{"compound": "fluorite-type lanthanum dihydride", "space_group": "Fm-3m, cubic", "system": "(001) biaxial strain, ε = +3%", "method": "SevenNet-0 (machine-learned potential)", "strain-induced change in total energy [meV atom⁻¹]": 5.545, "average in-plane normal stress (+ tensile, − compressive) [GPa]": 2.037}
{"compound": "rhombohedral MgCN2 (magnesium cyanamide)", "space_group": "R-3m, rhombohedral", "system": "(0001) biaxial strain, ε = +1.2%", "method": "GLLB-SC", "theoretical bandgap energy [eV]": 6.37}
{"compound": "cubic NaH (sodium hydride)", "space_group": "Fm-3m, cubic", "system": "external pressure of 12 GPa", "method": "DFT-LDA", "theoretical minimum direct band gap [eV]": 4.967}
{"compound": "cubic W3Ni", "space_group": "Pm-3m, cubic", "method": "GGA-PBEsol", "B_0 [GPa]": 295}
{"compound": "trigonal PtNiAl3", "space_group": "P3m1, trigonal", "method": "r2SCAN meta-GGA", "phonon-limited in-plane resistivity ρ_ab at room temperature [μΩ cm]": 4.995, "phonon-limited resistivity along the c axis at room temperature [μΩ cm]": 7.828, "total EPC strength λ": 0.155, "electronic mean free path at room temperature [nm]": 30.00}
{"compound": "zinc-blende InSb", "space_group": "F-43m", "method": "GGA-PBEsol", "B_0 [GPa]": 43, "observed": "bulk modulus = 46.5 GPa (300 K, from single-crystal elastic constants)"}
{"compound": "TaWTiRu", "space_group": "F-43m", "system": "on the lattice of TaWMoRu", "method": "GGA-PBEsol", "total EPC strength λ": 0.243, "electronic mean free path at room temperature [nm]": 13.68}
{"compound": "orthorhombic BN (boron nitride)", "space_group": "Fmm2, orthorhombic", "method": "rev-vdW-DF2", "d_max from N to its first coordination shell [Å]": 1.450}
{"compound": "trigonal TaNbC", "space_group": "P3m1, trigonal", "method": "r2SCAN meta-GGA", "B_0 [GPa]": 253}
{"compound": "tetragonal LaNi2Si2", "space_group": "I4/mmm, tetragonal", "method": "GGA-PBEsol", "atomic volume [Å^3/atom]": 15.9}
{"compound": "AlSb (aluminum antimonide)", "method": "GGA-PBEsol", "Poisson's ratio (Voigt–Reuss–Hill average)": 0.274, "theoretical Vickers hardness (H_v, empirical model) [GPa]": 4.339, "longitudinal wave velocity of the polycrystalline aggregate [km s⁻¹]": 4.679, "speed of sound (shear waves, polycrystal) [km s⁻¹]": 2.613, "Debye temperature Θ_D from the average sound velocity [K]": 280.8, "observed": "Poisson's ratio = 0.26 (polycrystal, 298 K), Knoop hardness = 4 GPa, longitudinal speed of sound = 4.85 km/s (298 K), transverse speed of sound = 2.84 km/s, Debye temperature = 292 K (referred to 0 K)"}
{"compound": "Ruddlesden-Popper Ba2ZrO4", "space_group": "I4/mmm, tetragonal", "method": "HSE06@PBE", "theoretical bandgap energy [eV]": 4.98}
{"compound": "rhombohedral KLaS2 (potassium lanthanum sulfide)", "space_group": "R-3m, rhombohedral", "method": "GGA-PBEsol", "atomic volume [Å^3/atom]": 28.2, "observed": "volume = 28.79 Å³/atom (300 K, diffraction)"}
{"compound": "SrSi", "space_group": "Cmcm", "system": "on the lattice of BaSi", "method": "optB88-vdW", "remark": "doubtful", "mean Fermi speed [10⁵ m/s]": 3.918}
{"compound": "ZnTe (zinc telluride)", "system": "external pressure of 1.5 GPa", "method": "GW (G0W0 from PBEsol)", "theoretical minimum direct band gap [eV]": 2.389, "observed": "ZnTe (F-43m) at ambient pressure: band gap = 2.3 eV (bulk)"}
{"compound": "delafossite copper aluminum oxide", "space_group": "R-3m, rhombohedral", "method": "PBE+U", "theoretical bandgap energy [eV]": 1.94}